Computed values

crystal; space group; case; expt.; functional; remark; result
orthorhombic ThGe2(100) surface; Cmmm; 8.0-Å-thick slab; -; SevenNet-l3i5 (machine-learned potential); -; surface energy 0.87 J m-2
rhombohedral Y2O3(0001) surface; R-3c; 7.5-Å-thick slab; Y2O3 (cubic, Ia-3): mean surface energy 1.66 J/m² (surface enthalpy); DFT-PBEsol; -; surface energy 1.49 J m-2
Na2AgCu3Cl6; P31m; -; -; DFT-HSE06; doubtful: it includes the strain energy of another functional's geometry; mixing energy relative to AgCuCl2 and NaCuCl2 in the P3m1 structure -4.989 meV per atom
rhombohedral Ge3Si(11-20) surface; R3m; film thickness: 6.0 Å, termination: H; -; DFT (LDA); doubtful: it includes the strain energy of another functional's geometry; surface energy γ relative to the bulk crystal and gas-phase H2 0.225 J m-2
Ti3Co2NiSi3; Amm2; (110) surface, 7.0 Å film; -; DFT-r2SCAN; doubtful: it includes the strain energy of another functional's geometry; surface energy 2.73 J m-2
hexagonal GaInSe2; P6_3mc; -; -; PET-MAD-S 1.6+D3(BJ) (machine-learned potential); -; formation energy per atom -0.65 eV per atom
HfTi2N3; R32; -; -; DFT-PBEsol; -; net magnetization 0.02 μB/atom
AlSb; -; (11-20) film, about 11 Å thick; -; DFT-HSE06; -; VBM depth below vacuum 5.42 eV
Ti3Sn; Pm-3m; neutral Sn vacancy, 32-atom cell; -; DFT-PBEsol; -; mean density of states in a window of roughly ±0.4 eV centred on EF 1.390 states/eV per atom
cubic Mg3CTe; Pm-3m; neutral carbon vacancy (V_{C}), relative to the pure elements, supercell of 40 atoms; -; DFT-PBE; doubtful: it includes the strain energy of another functional's geometry; formation energy 1.55 eV
B2 AgLi(110) surface; -; 6.7-Å-thick slab; -; DFT-PBEsol; doubtful: it includes the strain energy of another functional's geometry; surface energy 0.76 J m-2
rhombohedral YRbS2(11-20) surface; R-3m; 8.2-Å-thick slab; YRbS2 (R-3m): band gap 4.04 eV (doped, band edge in photoluminescence excitation); HSE06@PBE; -; computed energy gap 3.61 eV
Mg2SnSiN4; I-4; neutral Mg interstitial, 32-atom cell, from the pure elements; -; DFT (LDA); -; formation energy 4.18 eV
As2PN5; Cm; -; -; GLLB-SC; -; me* 0.33 m_0
monoclinic ZrHfSe2Te2; Pm; atomically thin sheet, 2-layer; -; PBE+D3(BJ); doubtful: differences from other cells or methods may come from unequal k-meshes, smearings or other settings; mean density of states in a window of roughly ±0.2 eV centred on EF 0.200 states/eV per atom
rhombohedral AlIn4P3As2(11-20) surface; R3m; 6.2-Å-thick slab; -; DFT-PBE; doubtful: it includes the strain energy of another functional's geometry; surface energy 0.58 J m-2
NaTl-type CdLi; Fd-3m; mercury incorporated on the cadmium sublattice (Hg_{Cd}), 12.5% Hg doping; -; LAK; -; mean density of states in a window of roughly ±0.4 eV centred on EF 0.304 states/eV per atom
TaNbCN; Pmm2; (100) surface, 7.8 Å film; -; DFT-PBEsol; -; mean density of states in a window of roughly ±0.2 eV centred on EF 0.486 states/eV per atom
orthorhombic TaTiSi4; F222; -; -; DFT-PBE; -; mean density of states in a window of roughly ±0.4 eV centred on EF 0.274 states/eV per atom
alpha-SnO; P4/nmm; -; band gap 0.7 eV (indirect, optical absorption); PBE+D3; -; computed energy gap 0.23 eV
rhombohedral AlGaNP; R3m; -; -; DFT-HSE06; -; "computed largest gap near EF 0.236 eV; computed electronic gap between occupied and empty levels 0.236 eV"
hexagonal AlGaIn2O6; P-6m2; neutral antisite aluminum on the indium sublattice (Al_{In}), relative to the pure elements, supercell of 30 atoms; -; DFT (LDA); doubtful: it includes the strain energy of another functional's geometry; formation energy -3.09 eV
Ta2C; -; (10-10) film, about 8 Å thick, with V for the outermost Ta; -; DFT-PBE; -; "mean density of states in a window of roughly ±0.2 eV centred on EF 0.699 states/eV per atom; spin polarization near the Fermi level 16.24 %; largest local magnetic moment (spin contribution) 1.188 μ_B"
monoclinic ZrHf3N4; C2/m; -; -; DFT-r2SCAN; -; volume per atom 11.6 Å³/atom